Computed values

Compound & Symmetry & Case & Theory & Remark & Result & measured \\
\hline
alpha-nitrogen & Pa$\bar{3}$ & - & HSE12 & doubtful: the result may owe much to the strain of another method's geometry & computed minimum direct energy gap 10.26 eV & N2 (Pa-3): optical gap = 8.5 eV (film, 6 K, VUV absorption) \\
Tl$_{3}$AsS$_{3}$ & R3m & -0.8% (0001) biaxial strain & HSE06@PBE & - & computed minimum direct energy gap 1.274 eV & - \\
lithium gallium nitride & Ia$\bar{3}$ & -1% (110) biaxial strain & DD-RSH-CAM+SOC & - & computed minimum direct energy gap 4.537 eV & unstrained Li3GaN2 (Li3AlN2 type, Ia-3): optical gap = 4.15 eV (298 K, optical absorbance and photoacoustic) \\
Cd$_{2}$Be$_{3}$S$_{5}$ & I$\bar{4}$m2 & - & PBEsol & - & computed minimum direct energy gap 2.361 eV & - \\
MgZnSSe & R3m & - & DSH & - & computed minimum direct energy gap 3.461 eV & - \\
C$_{3}$H$_{12}$AlN & R3m & P = 3 GPa & rVV10 & - & computed minimum direct energy gap 5.383 eV & - \\
C$_{2}$As$_{2}$F$_{12}$N$_{2}$Te$_{4}$ & P2$_{1}$/c & P = 4 GPa & HSE06+D3(BJ) & - & computed minimum direct energy gap 1.924 eV & - \\
Na2H4InO4I & P4/nmm & - & evGW0@PBEsol & - & computed minimum direct energy gap 5.659 eV & - \\
C$_{10}$H$_{10}$F$_{6}$IN$_{2}$P & C2/m & (100) plane strained biaxially by -1.5%, remaining dimensions unchanged & CAM-B3LYP & - & computed minimum direct energy gap 7.763 eV & - \\
NaLiLuSbS$_{4}$ & P2/m & - & revPBE0 & - & computed minimum direct energy gap 3.066 eV & - \\
Ba$_{2}$OTe & P4/nmm & -2% (001) biaxial strain & SCAN0 & - & computed minimum direct energy gap 3.498 eV; optical transition energy (median) 7.478 eV & unstrained Ba2OTe (P4/nmm): band gap = 2.93 eV (single crystal, optical absorption edge) \\
InGa$_{3}$Al$_{2}$N$_{6}$ & C222 & - & HSE06 & - & computed minimum direct energy gap 3.020 eV & - \\